Simulation summary

When ordered Sr0.5Ca0.5Ni2As2 [C2/m] (+3% [100] uniaxial strain) is calculated with PBEsol, the lattice constant a is 11.08 Å, the lattice constant b is 4.051 Å, the lattice constant c is 8.134 Å, the density is 6.527 g/cm³, the mean distance to the nearest neighbour is 2.498 Å and the shortest distance from As to its first shell of neighbours is 2.323 Å. We ran PBE on PtGe2 (platinum digermanide) [Pnnm] (shear strain of +1.5% between the [010] and [100] directions) and found that its density of states within about 0.2 eV of the Fermi level is 0.370 states/eV per atom, its energy relative to the unstrained cell is 1.011 meV/atom and its shear stress is 1.162 GPa. We ran PBEsol on GaAl2N3 [P3m1] (-1% isotropic strain within the (11-20) plane) (remark: without LO-TO splitting) and found that its highest zone-center phonon is 789 cm⁻¹. We ran LDA on ordered BeI1.25Br0.75 [P1] (-1% isotropic strain within the (001) plane) and found that its computed smallest direct gap is 4.597 eV. When ordered Hf0.5Ti0.5Cl4 [P2] (-1.5% [001] uniaxial strain) is calculated with HSE06, the computed smallest direct gap is 3.746 eV. When ordered Zr0.5Ti0.5Si2 [Amm2] is calculated with PBE, the lattice constant a is 3.626 Å, the lattice constant b is 3.624 Å, the lattice constant c is 14.24 Å, the density is 4.463 g/cm³, the mean distance to the nearest neighbour is 2.544 Å and the shortest distance from Ti to its first shell of neighbours is 2.621 Å. We ran PBE on CdHgSe2 [P-4m2] and found that its volume is 30.2 Å³ per atom. We ran PBEsol on WSiC2 [P3m1] and found that its density of states within about 0.4 eV of the Fermi level is 0.360 states/eV per atom. We ran r2SCAN+D3(BJ) on CuBr [Fm-3m] and found that its hole mass (harmonic mean over directions) is 0.667 m_e. Measurements on CuBr (F-43m) find a hole mass of 1.4 m_e. We ran mBJ on RuPdGe2 [Pmn21] (+1.5% biaxial (100) strain at constant perpendicular cell length) and found that its computed band gap is 0.00 eV. When NiSi [F-43m] (at 12 GPa) is calculated with PBEsol, the density of states within about 0.2 eV of the Fermi level is 0.436 states/eV per atom and the mean Fermi velocity is 9.055 10⁵ m/s. We ran LDA on O3-sodium cobalt oxide (-1.5% [0001] uniaxial strain) and found that its volume is 8.9 Å³ per atom. We ran CHGNet 0.3.0 (machine-learned potential) on CuO (copper(II) oxide) [P63mc] and found that its volume is 11.4 Å³ per atom. As measured, CuO (C2/c) has a volume of 10.13 Å³/atom (diffraction). When Cd6S3Se2Te [P31m] (+3% [1-100] uniaxial strain) is calculated with PBE, the mean transverse strain is -1.053 %. We ran PBEsol on KCdSb [P4/nmm] (+3% isotropic strain within the (001) plane) and found that its volume is 32.3 Å³ per atom. We ran r2SCAN on Ti8CN7 [Cmmm] (+1% isotropic strain within the (001) plane) and found that its volume is 9.8 Å³ per atom.